Computed values

Zr3Co2PdAl3 (P-62m)
functional: r²SCAN
a: 6.980 Å
lattice constant c: 3.475 Å
ρ_calc: 6.556 g/cc
⟨dNN⟩: 2.609 Å
shortest nearest-neighbor distance: 2.521 Å

Al2BiPd9 (P4/mmm)
functional: HSE
electronic density of states near the Fermi level (within about 0.4 eV): 0.411 states/eV per atom

F8HfSn2, neutral F monovacancy (site 3 of 3) in a sheet, 33-atom cell
functional: HISS
remark: doubtful
ionization potential: 4.95 eV

AsGaIn2P2 (P-3m1), (11-20) face, 9.5 Å film
functional: HSEsol
workfunction: 5.13 eV

AlCuPt2 (P4/mmm), Ta dopant on an Al site, 1 in 8
functional: GGA-PBEsol
substitution energy E_sub: 0.85 eV

Bi3As5Te6 (Pm)
functional: revTPSS
remark: doubtful: it includes the strain energy of another functional's geometry
formation energy per atom: -0.03 eV per atom

Ru2Si2U (I4/mmm), (100) face, 8.2 Å film
functional: r²SCAN
remark: not the ground state; doubtful
γ_surf: 2.35 J m-2

HfTiMnRh, (110) film, about 9 Å thick
functional: r²SCAN
remark: doubtful
net spin moment: 0.32 Bohr magnetons per atom

Ti2Pd9Ge (P4/mmm)
functional: LDA
electronic density of states near the Fermi level (within about 0.4 eV): 0.368 states/eV per atom

YFeSi (P4/nmm), (100) surface, 12.0 Å film
functional: AM05
workfunction: 3.11 eV

Co4Ni3Ru (Pmm2)
functional: r²SCAN
electronic density of states near the Fermi level (within about 0.2 eV): 0.951 states/eV per atom
spin polarization P close to the Fermi level: -52.22 %
largest local magnetic moment (spin contribution): 2.030 Bohr magnetons

La8SnBi4Te3 (R-3m), Sb substituting for Bi (site 1 of 2), 1 in 8
functional: vdW-DF3-opt1
electronic density of states near the Fermi level (within about 0.4 eV): 0.396 states/eV per atom

LaTi2O6 (I-42m)
functional: r²SCAN
volume: 12.8 Å³/atom

CeMnNi4 (F-43m), La dopant on a Ce site, 1 in 4
functional: TM
remark: doubtful: it includes the strain energy of another functional's geometry
substitution energy E_sub: 0.71 eV

AsCdK (P4/nmm), (100) face, 11.3 Å film
functional: TASK
calculated band gap: 1.50 eV

MnRh6Al5 (Cmmm), (010) surface, 12.6 Å film
functional: LDA
remark: doubtful: it includes the strain energy of another functional's geometry
γ_surf: 2.45 J m-2

Al2MgO4 (I41/amd), W dopant on a Mg site, 1 in 4
functional: mBJ
M_tot per cell: 4 Bohr magnetons
largest local magnetic moment (spin contribution): 2.954 Bohr magnetons

InGaSSe (P3m1), sheet, 1 layer
functional: HISS
remark: doubtful
EA: 4.13 eV

FeIn5La (P4/mmm), Pb dopant on an In site (12-fold site), 1 in 20
functional: r²SCAN
remark: not the ground state
substitution energy E_sub: 0.10 eV

HfTiGe2O8 (Pmmm)
functional: HSE
calculated largest energy gap near the Fermi level: 2.990 eV
calculated electronic gap between occupied and empty levels: 2.990 eV

scheelite-type O4ScV (I41/a), Pb dopant on a vanadium site, 1 in 4
functional: RS-DDH
calculated largest energy gap near the Fermi level: 2.860 eV
calculated electronic gap between occupied and empty levels: 0.328 eV
M_tot per cell: 1 Bohr magnetons
largest local magnetic moment (spin contribution): 0.275 Bohr magnetons
experimental value: undoped O4ScV (I41/amd): optical gap 3.49 eV (77 K, lowest band of the luminescence excitation spectrum)

La2GaTe (Cmcm)
functional: SevenNet-l3i5 (machine-learned potential)
Voigt–Reuss–Hill shear modulus: 15.81 GPa
Young's modulus E in the Hill approximation: 42.57 GPa
ν (Hill average): 0.347
aggregate compressional wave velocity VP: 3.278 km s⁻¹
transverse sound velocity vt of the polycrystalline aggregate: 1.587 km s⁻¹
Debye temperature derived from elastic moduli: 168.3 K

BeCu2I4 (I-42m), (101) face, 5.3 Å film
functional: GGA-PBEsol
ionization potential: 5.32 eV

AlAs3B3N (Amm2)
functional: vdW-DF3-opt2
remark: doubtful: it includes the strain energy of another functional's geometry
formation energy per atom: -0.16 eV per atom